Calculated properties

When InMn3Cs3AsF9 [P-421m] is calculated with r²SCAN, the formation energy per atom is -2.64 eV atom⁻¹.

When FeNb5O14 [C2/m] is calculated with r²SCAN, the volume per atom is 13.6 Å³ per atom.

When Ga2SrGeSiO8 [P21/c] is calculated with r²SCAN, the clamped-ion permittivity ε_∞ computed with the r2SCAN functional is 2.78.

When Sb3Te5 [P-3m1] is calculated with r2SCAN+rVV10, the ρ_calc is 6.34 g/cm^3, the decomposition energy (negative if stable) is -1 meV atom⁻¹ and the crystal binding energy relative to isolated atoms is 2.73 eV atom⁻¹.

When BaB6 [Pm-3m] is calculated with HSE06, the calculated E_g is 0.39 eV.

When Ni2La2Te5 [C2/m] is calculated with r2SCAN+rVV10, the formation energy per atom is -1.09 eV atom⁻¹.

When La2TiWS6 [P-1] is calculated with r2SCAN+rVV10, the formation energy per atom is -1.83 eV atom⁻¹.

We ran r²SCAN on WInO3 [P-1] and found that its ρ_calc is 7.17 g/cm^3, its decomposition energy (negative if stable) is 36 meV atom⁻¹, its crystal binding energy relative to isolated atoms is 5.63 eV atom⁻¹ and its electronic DOS g(E_F) is 0.23 per eV per atom.

In the lab, NbBiO4 (Pnna) shows a volume of 13.83 Å³/atom (diffraction). We ran r²SCAN on alpha-NbBiO4 and found that its volume per atom is 14.0 Å³ per atom.

When Al5In4Be4LiSi6N20 [Pc] is calculated with G0W0 with the Bethe-Salpeter equation (from r2SCAN) (remark: estimated for the indirect exciton, with the direct one at 4.87 eV), the calculated optical band gap (G0W0-BSE) is 4.70 eV.

We ran r²SCAN on ZrGa2O3 [P21/c] and found that its ρ_calc is 5.65 g/cm^3, its decomposition energy (negative if stable) is 38 meV atom⁻¹, its crystal binding energy relative to isolated atoms is 5.74 eV atom⁻¹ and its electronic DOS g(E_F) is 0.05 per eV per atom.

When the (011) surface plane of MnYCaC2 [Pnma] is calculated with r²SCAN, the E_surf is 1.16 J m-2.